First-principles data

Q: What does DFT (PBEsol) give for B2AsSb (R3m) (+1% uniaxial strain along [0001])?
A: The energy relative to the unstrained cell is 1.301 meV/atom and the uniaxial stress, positive in tension is 2.790 GPa.

Task: estimate the DFT (PBE) result for ordered CaHf0.5Zr0.5O3 (P4/mmm).
Answer: electron effective mass 0.53 m_e

Task: estimate the MACE-MPA-0 (machine-learned potential) result for lithium zinc phosphide (LiZnP) (F-43m).
Answer: shear modulus (Hill average) 44.22 GPa, Young's modulus (Hill average) 109.7 GPa, elastic constant C11 126.7 GPa, elastic constant C12 42.27 GPa, elastic constant C44 45.61 GPa and Poisson's ratio (Hill average) 0.240

Q: What does r2SCAN meta-GGA give for TiHfCN (P4/mmm) (-0.8% biaxial strain in the (100) plane)?
A: The lattice constant c is 4.358 Å, the density is 9.581 g/cm³, the mean distance to the nearest neighbour is 2.179 Å, the shortest distance from Hf to its first shell of neighbours is 2.179 Å, the longest distance from Hf to its first shell of neighbours is 2.240 Å and the strain normal to the (100) plane is 0.430 %.

Task: estimate the WC result for ordered Sr0.5Ba0.5ZrO3 (P4/mmm).
Answer: volume 14.4 Å³/atom

Q: What does DFT (PBEsol) give for LaAg3Si2 (P6/mmm)?
A: The lattice constant a is 5.716 Å, the lattice constant c is 4.044 Å, the density is 7.527 g/cm³ and the mean distance to the nearest neighbour is 2.725 Å.

Task: estimate the SevenNet-l3i5 (machine-learned potential) result for WMoN2 (Pmma) (+3% uniaxial strain along [010]).
Answer: energy relative to the unstrained cell 8.628 meV/atom and uniaxial stress, positive in tension 8.602 GPa

Q: What does r2SCAN meta-GGA give for alpha-trisilicon tetranitride (P31c) (remark: doubtful: it includes the strain energy of another functional's geometry)?
A: The formation energy is -1.28 eV/atom.
When Si3N4 (P31c) is measured, the formation enthalpy is -850.9 kJ/mol, or -1.26 eV/atom (α).

Q: What does DFT (PBE) give for ordered Zr0.5Ti0.5S2 (P-4m2) (remark: doubtful: the gap is so narrow that the bands may be inverted)?
A: The electron effective mass is 0.13 m_e.

Q: What does DFT (PBEsol) give for GeSi5 (I-4m2) (-1.5% biaxial strain in the (110) plane)?
A: The volume is 20.2 Å³/atom.

Q: What does GW (G₀W₀@PBE) give for KAuBr2 (P-3m1)?
A: The calculated smallest direct gap is 2.249 eV.

Q: What does rSCAN give for indium(II) sulfide (InS) (Pm-3m)?
A: The calculated band gap is 0.00 eV.
Experiment gives InS (Pnnm) a band gap of 1.9 eV (single crystal, 300 K, optical measurements).

Task: estimate the DFT-LDA result for Ga6P5As (Pmm2).
Answer: calculated smallest direct gap 1.359 eV

Q: What does DFT (PBE) give for cubic perovskite lead metastannate?
A: The formation energy is -1.24 eV/atom.

Q: What does PBE+D4 give for NaInO2 (R-3m) (on the lattice of AgInO2) (remark: doubtful; without LO-TO splitting)?
A: The highest zone-center phonon is 599 cm-1.

Task: estimate the DFT (PBE) result for ordered Sn0.25Si0.75C (P3m1) (+1.5% biaxial strain in the (0001) plane).
Answer: energy relative to the unstrained cell 7.440 meV/atom and mean in-plane stress, positive in tension 6.575 GPa

Q: What does DFT (PBE) give for La2YAlO6 (Pm)?
A: The mean distance from the Al site to its 5 nearest neighbours is 1.932 Å.

Task: estimate the PET-OMAD-S+D3(BJ) (machine-learned potential) result for InGaSb2 (P3m1) (-3% uniaxial strain along [0001]).
Answer: energy relative to the unstrained cell 6.594 meV/atom and uniaxial stress, positive in tension -2.367 GPa

Q: What does DFT (PBE) give for cubic perovskite SrFeO3 (Pm-3m) (no spin)?
A: The volume is 11.0 Å³/atom.

Task: estimate the HSE06@PBE result for ordered Ga1.5Al0.5O3 (R3) (+2.4% uniaxial strain along [1-100]).
Answer: calculated band gap 4.90 eV
Experimentally, Ga1.5Al0.5O3 (alloy, monoclinic beta, C2/m) has a band gap of 5.15 eV (film, XPS energy loss onset).

Q: What does DFT (PBEsol) give for BaSnZr2O6 (Pmm2)?
A: The volume is 14.5 Å³/atom.

Q: What does DFT (PBEsol) give for CsCl-type TiRu?
A: The density of states within about 0.2 eV of the Fermi level is 0.263 states/eV per atom and the mean Fermi velocity is 6.907 10⁵ m/s.

Task: estimate the r2SCAN+rVV10 result for PbGe2C (P3m1).
Answer: volume 19.7 Å³/atom

Task: estimate the HSE06@PBE result for an ultrathin sheet of In3Al2GaO6 (remark: doubtful).
Answer: electron affinity 4.07 eV

Q: What does DFT (PBEsol) give for HfPtSi (F-43m)?
A: The density is 12.13 g/cm³, the mean distance to the nearest neighbour is 2.614 Å, the lattice constant a is 6.036 Å and the mean distance from the Pt site to its 8 nearest neighbours is 2.614 Å.

Q: What does DFT (PBE) give for ZrCS (C2/m) (-1% biaxial strain in the (001) plane)?
A: The lattice constant a is 7.943 Å, the lattice constant b is 3.544 Å, the lattice constant c is 6.794 Å, the density is 5.012 g/cm³, the mean distance to the nearest neighbour is 1.916 Å and the shortest distance from Zr to its first shell of neighbours is 2.299 Å.

Q: What does PET-OMAD-S (machine-learned potential) give for gray arsenic (remark: doubtful: it includes the strain energy of another functional's geometry)?
A: The energy relative to the Cmce structure is -34.67 meV/atom.

Q: What does GFN1-xTB (tight binding) give for CoNiSi4 (C2/m) (-1.5% biaxial strain in the (010) plane)?
A: The volume is 14.0 Å³/atom.

Q: What does GW (G₀W₀@PBEsol) give for YTeCl (P63mc)?
A: The calculated band gap is 2.38 eV.

Task: estimate the WC result for hafnium(III) nitride (HfN) (P63/mmc).
Answer: volume 11.4 Å³/atom
In the lab, HfN (Fm-3m) shows a volume of 11.53 Å³/atom (diffraction).

Task: estimate the DFT (PBE) result for Y3GaC (Pm-3m).
Answer: calculated band gap 0.00 eV

Task: estimate the DFT (PBEsol) result for HfVSe4 (Cmmm) (+3% uniaxial strain along [100]).
Answer: density of states within about 0.2 eV of the Fermi level 0.609 states/eV per atom, spin polarisation near the Fermi level 76.81 %, largest spin moment on one atom 1.042 μB, energy relative to the unstrained cell 6.123 meV/atom and uniaxial stress, positive in tension 3.035 GPa